Computed values

With PET-OMat-S (machine-learned potential), we obtain for Al₅NiPtBa (space group Imm2) (remark: without LO-TO splitting) a highest optical phonon frequency at Γ of 425 cm^-1. With MACE-MPA-0 (machine-learned potential), we obtain for Ag₃Pt₄Cr (space group I4/mmm) (remark: without LO-TO splitting) a highest optical phonon frequency at Γ of 200 cm^-1. Calculations on rock-salt YN (space group Fm-3m) (+0.8% biaxial strain in the (110) plane) with LDA (remark: without LO-TO splitting) yield a highest optical phonon frequency at Γ of 202 cm^-1. Calculations on CuLiSe (space group P6₃/mmc) with vdW-DF3-opt2 (remark: without LO-TO splitting) yield a highest optical phonon frequency at Γ of 336 cm^-1. With PET-OMat-S (machine-learned potential), we obtain for Ni₃Cu₃Mo₂ (space group P6̄m2) (remark: without LO-TO splitting) a highest optical phonon frequency at Γ of 255 cm^-1. With MACE-MPA-0 (machine-learned potential), we obtain for Sn₃Zr₆N₂ (space group C2/m) (remark: without LO-TO splitting) a highest optical phonon frequency at Γ of 421 cm^-1. Calculations on AlPtLaO₆ (space group P312) with MACE-MPA-0 (machine-learned potential) (remark: without LO-TO splitting) yield a highest optical phonon frequency at Γ of 618 cm^-1. Calculations on GaNa₂H₅ (space group P4/mmm) with N12 (remark: without LO-TO splitting) yield a highest optical phonon frequency at Γ of 1690 cm^-1. Calculations on SrCd6Zn4 (space group P-6m2) with MACE-MPA-0 (machine-learned potential) (remark: without LO-TO splitting) yield a highest optical phonon frequency at Γ of 137 cm^-1. Calculations on Mg₂GeO₄ (space group I4̄2d) with GGA-PBEsol (remark: without LO-TO splitting) yield a highest optical phonon frequency at Γ of 754 cm^-1. As measured, Mg2GeO4 (Fd-3m) has a highest zone-centre phonon of 777 cm⁻¹ (powder, Raman). With GGA-PBEsol, we obtain for Cu₈W (space group I4/mmm) (remark: without LO-TO splitting) a highest optical phonon frequency at Γ of 236 cm^-1. With PET-OMAD-S (machine-learned potential), we obtain for LaCa₃S₄ (space group Cmmm) (remark: without LO-TO splitting) a highest optical phonon frequency at Γ of 296 cm^-1. With PET-MAD-S 1.6 (machine-learned potential), we obtain for TiCaCl₆ (space group R3̄m) (remark: without LO-TO splitting) a highest optical phonon frequency at Γ of 374 cm^-1. With HSE06, we obtain for LaMn3O4 (space group Pm-3n) (remark: without LO-TO splitting) a highest optical phonon frequency at Γ of 455 cm^-1. With GFN1-xTB (tight binding), we obtain for WNb₆ (space group R3̄) (remark: without LO-TO splitting) a highest optical phonon frequency at Γ of 192 cm^-1. With MACE-MPA-0 (machine-learned potential), we obtain for CoCu6Al7 (space group P2/m) (remark: without LO-TO splitting) a highest optical phonon frequency at Γ of 331 cm^-1.